Compound, Symmetry, System, experimental value, Functional, Calculated band-gap energy [eV]
K2TaCl6, Fm-3m, under uniaxial strain of +3% in the [110] direction, -, GGA-PBEsol, 0.0
NaBiS2, R-3m, (0001) in-plane biaxial strain of +0.8%, "NaBiS2 (alloy, Fm-3m): band gap 1.4 eV (nanostructure, optical absorption)", GGA-PBEsol, 1.3
K2BaSnO4, C2/m, -, -, GGA-PBE, 1.8
SnGeCO, P3m1, -, -, HSE, 0.0